DFT results

When SnGeSTe (No. 160) is calculated with DFT-PBE (remark: doubtful: it includes the strain energy of another functional's geometry), the formation energy is -0.21 eV/atom.
When the (100) face of Zr6CN5 (No. 12) (14.7 Å film) is calculated with DFT-PBE (remark: doubtful: the k-mesh, or the interpolation on it, may be too coarse), the density of states within about 0.2 eV of the Fermi level is 0.393 states/eV per atom.
We ran DFT-PBEsol on the (11-20) face of InAlSb2 (No. 156) (6.7 Å film) and found that its electron affinity is 4.51 eV.
We ran PBEsol+D3 on the (100) face of Cd2ZnS2Se (No. 119) (4.1 Å film) and found that its electron affinity is 3.46 eV.
We ran DFT-r2SCAN on a molybdenum substitutional on palladium (Mo_{Pd}) in PdCo2Si6 (No. 164) (1 in 4) and found that its lattice constant a is 3.747 Å, its lattice constant c is 10.06 Å, its mean distance from the doped site to its 8 nearest neighbours is 2.530 Å and its change in volume per atom is 0.534 %.
When a 2D sheet of 1T-SnSSe (3 layers) is calculated with SevenNet-0+D3(BJ) (machine-learned potential), the cleavage energy is 0.33 J/m2.
When pyrite-type PdSe2 is calculated with DFT-PBEsol (remark: doubtful: the average over energy may be far from the value at the Fermi level itself, and can even change the other way), the density of states within about 0.4 eV of the Fermi level is 0.554 states/eV per atom.
We ran DFT (LDA) on the (110) face of Na2CdPb (No. 216) (10.6 Å film) and found that its work function is 3.27 eV.
We ran r²SCAN+D3(BJ) on the (10-11) face of Cu2Al3 (No. 166) (4.9 Å film) (remark: doubtful: it includes the strain energy of another functional's geometry) and found that its surface energy is 1.47 J/m2.
When Al5InP5As (No. 146) is calculated with DFT-PBE, the hole mass (harmonic mean over directions) is 0.393 m_e and the energy of mixing from In6P5As and Al6P5As in the R3 structure is 5.984 meV/atom.
We ran PBE+D3(BJ) on a 2D sheet of Ga2SeS (No. 156) (1 layer) (remark: doubtful) and found that its electron affinity is 3.89 eV.
When SrB4S7 (No. 31) is calculated with DFT-PBE, the calculated widest gap near the Fermi level is 2.814 eV and the calculated gap between filled and empty levels is 2.814 eV.
We ran HSE06@PBE on the (001) surface of orthorhombic-I HfO2 (Pbca) (5.0 Å film) and found that its calculated band gap is 4.97 eV. In the lab, bulk HfO2 (phase not stated) shows a band gap of 5.5 eV (bulk).
We ran DFT-PBEsol on the (0001) face of hcp Co (7.9 Å film) and found that its mean distance to the nearest neighbour is 2.384 Å, its distance between the film's outermost nuclei is 5.875 Å and its shortest distance between two atoms is 2.384 Å.
We ran DFT-PBEsol on Ni2InSb (No. 31) and found that its volume is 16.0 Å³/atom.
We ran DFT-PBEsol on the (110) face of SiO2 (No. 82) (18.8 Å film) and found that its electron affinity is 4.44 eV. In experiments on SiO2 (amorphous), the electron affinity is 0.9 eV (298 K).
When the (11-20) face of YScAlN3 (No. 156) (4.8 Å film) is calculated with DFT-PBEsol, the surface energy is 2.56 J/m2.
When a chlorine substitutional on nitrogen (Cl_{N}) (next to 4 Hf and 2 Ti) in HfTiN2 (No. 123) (under +2% of biaxial strain in the (001) plane, 1 in 16) is calculated with DFT-PBE, the density of states within about 0.4 eV of the Fermi level is 0.419 states/eV per atom.
When the (110) face of IrCo2Ni (No. 47) (6.3 Å film) is calculated with PW91 (remark: not the ground state), the work function is 4.87 eV.
When a neutral vacancy on the oxygen sublattice (V_{O}) in delafossite CuInO2 (28-atom cell, from the pure elements) is calculated with DFT-PBE (remark: doubtful: it includes the strain energy of another functional's geometry), the formation energy is 3.20 eV.
We ran MACE-MPA-0 (machine-learned potential) on CdSb (Pbca) and found that its volume is 30.3 Å³/atom. Experimentally, it has a volume of 28.46 Å³/atom (diffraction).
We ran DFT-PBE on the (100) face of BaCoNiAs2 (No. 119) (4.0 Å film) and found that its magnetic moment is 0.23 μB/atom.
We ran DFT-PBE on a sulfur substitutional on phosphorus (S_{P}) (3-fold site) in InBP2 (No. 160) (under -1% of biaxial strain in the (0001) plane (on the ordered crystal's own axes), 1 in 14) and found that its lattice constant a is 3.646 Å, its lattice constant c is 18.99 Å, its mean distance from the doped site to its 3 nearest neighbours is 2.451 Å and its change in volume per atom is -0.088 %.
When the (100) surface of Cu2NI (C2) (4.7 Å film) is calculated with PBE+D4, the surface energy is 0.58 J/m2.